Computed values

rubidium yttrium indium bromide (RbYIn₂Br₆) (space group R3, rhombohedral), (101̄0) in-plane biaxial strain of -0.8%
functional: SevenNet-l3i5 (machine-learned potential)
volume: 42.5 Å³ per atom

GeP₄S₇ (space group P3̄m1, trigonal)
functional: HSE06
remark: doubtful: it includes the strain energy of another functional's geometry
formation energy: 0.17 eV per atom

intermetallic MnAgCuAl (space group F4̄3m, cubic), (001) in-plane biaxial strain of +2%
functional: PBEsol+DMFT
largest lasting moment of a d shell in the paramagnet: 3.484 μB
largest instantaneous moment of a d shell: 3.622 μB

intermetallic HfZr₂Pt₄Bi₄ (space group I4̄2m, tetragonal), with the lattice vectors of HfZr₂Pt₄Sb₄
functional: r2SCAN
theoretical band gap: 0.51 eV

B2 GaCo (space group Pm3̄m, cubic), +3.6% axial strain in the [001] direction
functional: PBEsol+DMFT
largest lasting moment of a d shell in the paramagnet: 0.199 μB
largest instantaneous moment of a d shell: 1.372 μB
mass enhancement of the quasiparticles: 1.523

scandium(III) selenide (space group R3̄, rhombohedral)
functional: SevenNet-l3i5 (machine-learned potential)
elastic constant C44: 24.46 GPa
Poisson's ratio (Hill average): 0.268
longitudinal speed of sound in a polycrystal: 4.313 km/s
transverse speed of sound in a polycrystal: 2.427 km/s
elastic Debye temperature: 275.1 K

intermetallic TiMo₄Al (space group C2/m, monoclinic)
functional: EAM (force field)
volume: 16.1 Å³ per atom

TlCdZnAgS₄ (space group Aem2, orthorhombic)
functional: PBEsol
energy relative to the I-4 order: 4.059 meV/atom

titanium tantalum carbide (Ti₂TaC) (space group P6₃/mmc, hexagonal)
functional: AM05
density of states within about 0.2 eV of the Fermi level: 0.950 states/eV per atom

zinc manganese titanium oxide (ZnMn₂TiO₆) (space group R3, rhombohedral)
functional: PET-OMat-S (machine-learned potential)
volume: 10.8 Å³ per atom

ScAl3N4 (space group R3m)
functional: r2SCAN
density: 3.314 g/cm³
mean distance to the nearest neighbour: 1.913 Å
lattice constant a: 3.166 Å
lattice constant c: 31.51 Å
mean distance from the Sc site to its 4 nearest neighbours: 2.051 Å

TiTa2 (space group P63/mmc)
functional: r2SCAN
density: 12.17 g/cm³
mean distance to the nearest neighbour: 2.816 Å
lattice constant a: 5.448 Å
lattice constant c: 8.704 Å
mean distance from the Ta site to its first shell of neighbours: 2.906 Å

Nb₄CN₃ (space group Cmmm, orthorhombic)
functional: PBEsol
density of states within about 0.2 eV of the Fermi level: 0.401 states/eV per atom

intermetallic CoPt₄Ni₃ (space group I4/mmm, tetragonal), under 4.5 GPa
functional: WC
volume: 12.8 Å³ per atom

FePdNi4 (space group C2/m)
functional: MVS
magnetic moment: 1.04 μB per atom

ordered Zn₀.₅Cd₀.₂₅Hg₀.₂₅Se (space group I4̄2m, tetragonal)
functional: mTASK
theoretical smallest direct gap: 1.779 eV

NbCo2 (space group P63/mmc)
functional: PBEsol
volume: 12.3 Å³ per atom
experiment: NbCo2 (Fd-3m): volume 12.95 Å³/atom (diffraction)

Sr2RuCoO6 (space group C2/m)
functional: r2SCAN
remark: doubtful: it includes the strain energy of another functional's geometry
formation energy: -2.00 eV per atom

intermetallic La₅ZnPb₃ (space group P6₃/mcm, hexagonal), (0001) in-plane biaxial strain of +1.6%
functional: r²SCAN+rVV10
volume: 32.4 Å³ per atom

manganese iridium germanide (MnIr₂Ge) (space group Fm3̄m, cubic), with the lattice vectors of ZnIr₂Ge
functional: HSE06
density of states within about 0.2 eV of the Fermi level: 0.231 states/eV per atom
spin polarisation near the Fermi level: 96.01 %
largest spin moment on one atom: 4.060 μB

hafnium zirconium nitride (Hf₂Zr₃N₄) (space group P3̄m1, trigonal)
functional: SevenNet-l3i5 (machine-learned potential)
volume: 13.4 Å³ per atom

intermetallic Ti₂Cu₃ (space group P4/nmm, tetragonal), (001) in-plane biaxial strain of +1.2%
functional: r²SCAN+D3(BJ)
volume: 13.4 Å³ per atom
experiment: unstrained Ti2Cu3 (P4/nmm): volume 13.67 Å³/atom (diffraction)

Ca2GaTe4 (space group P21/m)
functional: PET-OMAD-S (machine-learned potential)
bulk modulus: 32 GPa

magnesium cadmium zinc telluride (Mg₃Cd₂ZnTe₆) (space group P4̄m2, tetragonal)
functional: PBEsol
electron effective mass: 0.12 electron masses

indium gallium scandium nitride (InGa₂Sc₃N₆) (space group Amm2, orthorhombic), +2% (001) biaxial strain, out-of-plane dimension fixed
functional: PBEsol
remark: doubtful: the gap is so narrow that the bands may be crossed or inverted
theoretical smallest direct gap: 0.135 eV

ordered CuInS₁.₅Te₀.₅ (space group C2, monoclinic)
functional: MACE-MPA-0+D3(BJ) (machine-learned potential)
formation energy: -0.43 eV per atom

ordered Mg₀.₅Cd₀.₅SiAs₂ (space group Fmm2, orthorhombic)
functional: r2SCAN
theoretical band gap: 0.32 eV

SbNS₂Cl₆ (space group Immm, orthorhombic), under 2 GPa
functional: PBEsol+D3
theoretical smallest direct gap: 1.334 eV

intermetallic PtHg₄Cu₃ (space group Pmmm, orthorhombic)
functional: HSE06
density of states within about 0.2 eV of the Fermi level: 0.253 states/eV per atom

CaBAsO₅ (space group P3₁21, trigonal), with the lattice vectors of CaBPO₅
functional: mTASK
remark: doubtful
hole mass (harmonic mean over directions): 1.282 m_e

ZnAg₂SiSSe₃ (space group Cm, monoclinic)
functional: LDA
remark: doubtful: it includes the strain energy of another functional's geometry
formation energy: -0.32 eV per atom

cesium nickel fluoride (Cs₂NiF₄) (space group I4/mmm, tetragonal)
functional: r2SCAN
electron effective mass: 8.04 electron masses